Simulation summary

Formula  Symmetry  System  lab value  Theory  Theoretical band-gap energy [eV]
In4AlAsSb4  I-4m2, no. 119  -  -  HSE06 hybrid DFT  0.53
YIrSi  Pnma  -  band gap = 0 eV (a metal, no gap)  TASK  0.00
TlSbTeO6 (11-20)  P312, no. 149  slab thickness = 5.3 Å  -  HSE06 hybrid DFT  3.90
Ga5As4Sb  I-4m2, no. 119  -  -  r2SCAN meta-GGA  0.58
Mg2Pb3GeSn2Se8  C2/m, no. 12  -  -  HSE06 hybrid DFT  0.47
vanadium germanide (VGe2)  I4/mmm, no. 139  (100) slab, slab thickness = 9.7 Å  -  HSE06 hybrid DFT  0.00
calcium magnesium germanide (CaMgGe)  Pnma, no. 62  (001) slab, slab thickness = 16.6 Å  -  HSEsol+SOC  0.36
CoPSe  Pca2_1, no. 29  -  -  HSE06 hybrid DFT  1.75
scandium titanium antimonide (ScTi2Sb)  Cmcm, no. 63  (110) slab, slab thickness = 7.8 Å  -  SCAN+rVV10  0.00
CeOsSi3  I4mm  -  -  mBEEF  0.00
copper cadmium indium selenide (CuCd2InSe4)  Cm, no. 8  (010) slab, slab thickness = 4.2 Å  bulk CuCd2InSe4 (alloy, F-43m): band gap = 1.05 eV  HSE06 hybrid DFT  2.27
MgTiIrPt  I-4m2  (100) surface, 4.1 Å film  -  HSE06 hybrid DFT  0.00
intermetallic V2Co3  P2_1/m, no. 11  -  -  HSE06 hybrid DFT  0.00
NaZnAsO4  I-4, no. 82  -  -  r2SCAN meta-GGA  3.61
Ag3I2ClBr6  C2/m, no. 12  -  -  HSE06 hybrid DFT  1.39
Ti2CO  -  (110)-oriented slab, about 8 Å thick, with vanadium in place of the outermost titanium  -  HSE06 hybrid DFT  0.00
intermetallic Zn2In3  P4/mbm, no. 127  -  -  HSE06 hybrid DFT  0.00
gold bismuth fluoride (AuBi2F12)  P-1, no. 2  2D sheet, 1L  -  r2SCAN+D3(BJ)  0.00
Ba4PoI4  C2/m  (001) surface, 10.4 Å film  -  HSE06 hybrid DFT  0.00
HgZn2S3  -  (11-20) film, about 8 Å thick (on the ordered crystal's own axes), with Se for the outermost S  -  HSEsol  2.60
Ag4Zn  C2/m  -  -  DFT (PBEsol)  0.00
intermetallic Y5RhPd4 (101)  P4/mmm, no. 123  slab thickness = 6.8 Å  -  DFT (PBEsol)  0.00
intermetallic Pt2PdSn6 (10-10)  P-3m1, no. 164  slab thickness = 11.8 Å  -  HSE06 hybrid DFT  0.00
Eu4NiPtCu2Al8  Cm  -  -  HSE06 hybrid DFT  0.00